First-principles data

DFT-PBEsol run on cadmium aluminate in No. 227, lattice parameters set to ZnAl₂O₄ values finished: Voigt–Reuss–Hill shear modulus = 54.88 GPa, Young's modulus (Voigt–Reuss–Hill average) = 154.8 GPa, elastic constant C11 = 323.8 GPa, elastic constant C12 = 271.8 GPa, elastic constant C44 = 90.03 GPa
DFT-PBEsol run on CaSiF6 in Fm-3m finished: Voigt–Reuss–Hill shear modulus = 28.45 GPa, Young's modulus (Voigt–Reuss–Hill average) = 75.02 GPa, elastic constant C11 = 176.9 GPa, elastic constant C12 = 14.90 GPa, elastic constant C44 = 11.55 GPa
PET-OMAD-S (machine-learned potential) run on rock-salt lutetium nitride finished: Voigt–Reuss–Hill shear modulus = 142.2 GPa, Young's modulus (Voigt–Reuss–Hill average) = 326.1 GPa, elastic constant C11 = 336.2 GPa, elastic constant C12 = 62.72 GPa, elastic constant C44 = 145.9 GPa, Hill-averaged Poisson ratio = 0.147
PET-OMat-S (machine-learned potential) run on yttrium disilicide in No. 191 finished: Voigt–Reuss–Hill shear modulus = 11.84 GPa, Young's modulus (Voigt–Reuss–Hill average) = 33.80 GPa, elastic constant C11 = 93.10 GPa, elastic constant C12 = 92.06 GPa, elastic constant C13 = 56.58 GPa, elastic constant C33 = 107.3 GPa
PET-OMAD-S (machine-learned potential) run on TaPd2 in Immm finished: Voigt–Reuss–Hill shear modulus = 78.96 GPa, Young's modulus (Voigt–Reuss–Hill average) = 211.1 GPa, Hill-averaged Poisson ratio = 0.337, aggregate compressional wave velocity VP = 4.743 km s⁻¹, transverse wave speed cT in a polycrystalline solid = 2.353 km s⁻¹, Debye temperature (elastic) = 316.8 K
PET-OMAD-S (machine-learned potential) run on lutetium in No. 194 finished: Voigt–Reuss–Hill shear modulus = 27.16 GPa, Young's modulus (Voigt–Reuss–Hill average) = 68.44 GPa, elastic constant C11 = 88.35 GPa, elastic constant C12 = 31.77 GPa, elastic constant C13 = 22.32 GPa, elastic constant C33 = 98.35 GPa; vs measured: shear modulus = 27.2 GPa (single crystal, Hill average of measured single-crystal constants), Young's modulus = 68.6 GPa, C11 = 86.2 GPa (single crystal), C12 = 32 GPa (hcp, single crystal, 300 K, adiabatic), C13 = 28 GPa (hcp, single crystal, 300 K), C33 = 80.86 GPa (single crystal, ultrasonic)
PET-OMAD-S (machine-learned potential) run on NbRu₂Al in No. 123 finished: Voigt–Reuss–Hill shear modulus = 115.5 GPa, Young's modulus (Voigt–Reuss–Hill average) = 295.2 GPa, elastic constant C11 = 373.4 GPa, elastic constant C12 = 159.8 GPa, elastic constant C13 = 134.2 GPa, elastic constant C33 = 397.3 GPa
SevenNet-l3i5 (machine-learned potential) run on NaLi₂Sb in No. 225 finished: Voigt–Reuss–Hill shear modulus = 9.97 GPa, Young's modulus (Voigt–Reuss–Hill average) = 26.80 GPa, elastic constant C11 = 41.21 GPa, elastic constant C12 = 22.44 GPa, elastic constant C44 = 10.37 GPa, Hill-averaged Poisson ratio = 0.344